How well do first-principles methods describe Au5Sn (R3)?

Lattice constant a: calculated: DFT-r2SCAN 10.31 Å | measured: 5.092 Å (trigonal, literature experimental structure)
Lattice constant c: calculated: DFT-r2SCAN 14.38 Å | measured: 14.333 Å (trigonal, literature experimental structure)